DFT-r2SCAN run on tetragonal ScSnO (P4/nmm, No. 129) (remark: with most of the surface rearranged) finished: elongation of the equilibrium crystal habit = 1, ECS flatness = 1.61, Wulff area fraction of the main facet family = 100 %, area-weighted mean surface energy from the Wulff construction = 0.25 J m-2, energy of formation for a particle 5 nanometres in size = -2.093 eV per atom, ECS sphericity = 0.80
r²SCAN+rVV10 run on orthorhombic SrAg₂GeS₄ (I222, No. 23), (001) facet finished: surface formation energy = 0.53 J m-2
r²SCAN+rVV10 run on orthorhombic AlTeI (Pnnm, No. 58) finished: atomic volume = 36.0 Å^3/atom
r²SCAN+rVV10 run on MoSb2Se (P21/c) finished: elastic shear modulus = 32 GPa, modulus of elasticity = 80 GPa
DFT-HSE06 run on Sr2ZnWO6 (P21/c) finished: computed minimum direct band gap = 4.78 eV, computed band gap with SOC = 4.50 eV
r²SCAN+rVV10 run on orthorhombic ScSbO₄ (Cmmm, No. 65) finished: magnetization M = 0.00 μ_B/atom
DFT-r2SCAN run on monoclinic Ba₂Sn₃S₈ (C2/m, No. 12) finished: magnetization M = 0.00 μ_B/atom
optB86b-vdW run on 2H-MoTe2 (P63/mmc) finished: computed E_gap = 0.71 eV [lab value: band gap 0.88 eV (2H, 300 K, infrared measurement at ambient conditions)]